First-principles data

orthorhombic AlInGaPSb2 [C2221] by PBEsol => longitudinal speed of sound in a polycrystal 4.460 km/s, transverse speed of sound in a polycrystal 2.492 km/s, elastic Debye temperature 273.8 K
MoSeTe [P63mc] by rev-vdW-DF2 => formation energy -0.45 eV/atom
TiSnS4 [P2/m], sheet, 2 layers by PBE+D3(BJ) (remark: doubtful) => work function 6.37 eV
HfZr2TaO8 [I-42m] by PBEsol => volume 10.9 Å³/atom
In2GaAl2N5 [R3m], Mg substituting for In (site 2 of 2), 1 in 6 by PBE (remark: doubtful) => net spin moment of the cell 0.000 μB, largest spin moment on one atom 0.000 μB
trigonal Mo2SeTe3 [P3m1], neutral selenium-on-molybdenum antisite defect (Se(Mo)) (next to 3 Se and 3 Te), 24-atom cell by vdW-DF-cx => theoretical gap between filled and empty levels 0.000 eV
monoclinic HfTiO4 (hafnium titanate) [P2/c], (001) surface, 5.1 Å film by WC => electron affinity 3.02 eV
monoclinic hafnium zirconium titanium telluride (Hf2ZrTiTe8) [P2/m] by LDA (remark: doubtful: the average over energy may be far from the value at the Fermi level itself, and can even change the other way) => density of states within about 0.4 eV of the Fermi level 0.363 states/eV per atom
monoclinic LiAgH2F4 [P2/m] by LAK (remark: doubtful: it includes the strain energy of another functional's geometry) => energy of mixing from AgHF2 and LiHF2 in the R-3m structure 19.66 meV/atom
monoclinic magnesium zinc oxide (Mg4ZnO5) [C2/m], (110) surface, 11.3 Å film by PBE => electron affinity 3.26 eV
cubic TiNbRu2 intermetallic [Fm-3m], (110) surface, 8.8 Å film by r²SCAN (remark: doubtful) => density of states within about 0.2 eV of the Fermi level 0.680 states/eV per atom
rhombohedral ScAlO3 (scandium aluminate) [R3c] by PBEsol => lowest optical phonon at the zone centre (negative if imaginary) 238.2 cm⁻¹
tetragonal Zr2GeSiO8 [I-4], hafnium atom occupying a zirconium lattice site (Hf(Zr)) (site 2 of 2), 1 in 4 by r²SCAN (remark: doubtful: it includes the strain energy of another functional's geometry) => substitution energy -0.29 eV
TlI [Fm-3m], (001) surface, 14.2 Å film by PBE => electron affinity 2.87 eV; vs measured: TlI (Cmcm): electron affinity = 3 eV
tetragonal titanium chromium nitride (TiCrN2) [P4/mmm], neutral nitrogen interstitial (N(i)), 32-atom cell by PBE => largest shift of a host atom 0.633 Å
MoB [I41/amd], (110) surface, 4.4 Å film by LDA => mean distance to the nearest neighbour 2.003 Å, distance between the film's outermost nuclei 2.666 Å, shortest distance between two atoms 1.753 Å
cubic scandium aluminum nitride (ScAl3N4) [Pm-3m] by revTPSS (remark: doubtful: it includes the strain energy of another functional's geometry) => formation energy -1.33 eV/atom
NiAs-type chromium(II) selenide(10-10), 13.1 Å film by PBE (remark: not the ground state) => net magnetic moment 1.98 μB/atom
triclinic AlGaB10N10As2 [P1] by GFN1-xTB (tight binding) (remark: doubtful) => hole mass (harmonic mean over directions) 3.288 m_e
Zn3SeTe2 [P3m1], neutral Te vacancy (site 3 of 4), 36-atom cell by HSE06@PBE => theoretical widest gap near the Fermi level 1.339 eV, theoretical gap between filled and empty levels 1.339 eV
Ta2W4CN5 [Cm] by rev-vdW-DF2 => density of states within about 0.4 eV of the Fermi level 0.399 states/eV per atom, energy of mixing from TaW2N3 and TaW2C3 in the Amm2 structure -37.47 meV/atom
Zr2GeSiS2 [P-4m2], neutral Zr vacancy, 24-atom cell by WC => theoretical gap between filled and empty levels 0.000 eV
Pt, (111) film, about 12 Å thick, with Cu for the outermost Pt by PBEsol => theoretical band gap 0.00 eV
zeta-niobia, neutral oxygen-site vacancy (V(O)) (next to 2 Nb), 28-atom cell by PBE => net spin moment of the cell 1.994 μB, largest spin moment on one atom 0.377 μB
tetragonal Pb2TeS [P4/mmm] by MACE-MPA-0 (machine-learned potential) => energy of mixing from PbTe and PbS in the Fm-3m structure 79.63 meV/atom
alpha-stannous oxide [P4/nmm], 2D form, 3 layers by PBE+D3(BJ) => cleavage energy 0.58 J/m2
clausthalite (lead(II) selenide), (110) surface, 19.2 Å film by PBEsol (remark: doubtful: it includes the strain energy of another functional's geometry) => surface energy 0.45 J/m2
TiSi [Cmmm] by PBE => density of states within about 0.4 eV of the Fermi level 0.622 states/eV per atom
CdI2-type germanium diiodide [P-3m1], 2D form, 2 layers by r2SCAN+rVV10 => theoretical smallest direct gap 2.522 eV; vs measured: bulk GeI2 (P-3m1): band gap = 2.59 eV (optical measurement)
tetragonal Ga2NP [P-4m2], sulfur atom occupying a nitrogen lattice site (S(N)), 1 in 8 by PBEsol (remark: doubtful: it includes the strain energy of another functional's geometry) => substitution energy -0.95 eV
zinc-blende AlAs [F-43m], (110) surface, 10.0 Å film by PBEsol (remark: doubtful: it includes the strain energy of another functional's geometry) => surface energy 0.82 J/m2
tetragonal tungsten disilicide(110) [I4/mmm], 13.7 Å film by PBE => mean distance to the nearest neighbour 2.556 Å, distance between the film's outermost nuclei 11.51 Å, shortest distance between two atoms 2.507 Å